First-principles data

Formula	Space group	Case	Method	Atomic volume [A^3/atom]	experiment
willemite-II silicon nitride	-	uniaxial [001] strain of +1.5%	PBE	9.8	unstrained Si3N4 (P63/m): volume 10.39 Å³/atom (200 K, diffraction)
Ge5Si3	P3m1	-	PBE	22.5	-
Ga4PAs3	P-43m	-	r2SCAN	22.1	-
InAlN2	P3m1	+2% biaxial strain in the (0001) plane	PBE+D3(BJ)	13.4	-